DFT results

DFT-PBEsol gives alpha-ditantalum carbide (P-3m1, no. 164) (-1.2% (0001) biaxial strain) a volume of 13.4 Å³/atom. In experiments on unstrained Ta2C (P-3m1), the volume is 13.77 Å³/atom (293 K, diffraction).
DFT-PBE predicts that pyrite ferrous disulfide (Pa-3, no. 205) has a volume of 13.2 Å³/atom. In experiments on it, the volume is 13.25 Å³/atom (295 K, diffraction).
DFT-PBEsol gives rock-salt ZrN (Fm-3m) a volume of 11.8 Å³/atom. Experiment gives it a volume of 11.99 Å³/atom (diffraction).
vdW-DF-cx predicts that delafossite CuRhO2 (R-3m, no. 166) has a volume of 11.7 Å³/atom. In experiments on it, the volume is 11.71 Å³/atom (diffraction).
DFT-PBEsol predicts that B2 rhodium aluminide (Pm-3m, no. 221) has a volume of 13.1 Å³/atom.
GFN1-xTB (tight binding) predicts that GaAl2As3 (P3m1, no. 156) has a volume of 22.4 Å³/atom.
DFT-PBE predicts that 3C-carborundum (F-43m, no. 216) (-0.5% (001) biaxial strain) has a volume of 10.4 Å³/atom. Experiment gives unstrained SiC (F-43m) a volume of 10.35 Å³/atom (diffraction).
PET-OMAD-S (machine-learned potential) predicts that Ni3OsAl4 (Im-3m) has a volume of 12.2 Å³/atom.